Calculated properties

crystal  symmetry  functional  atomic volume [Å³/atom]  expt.
fluorite-type SrCl2  Fm-3m  r²SCAN  28.5  volume = 28.30 Å³/atom (diffraction)
Lu  P63/mmc  revPBE  30.1  volume = 29.50 Å³/atom (diffraction)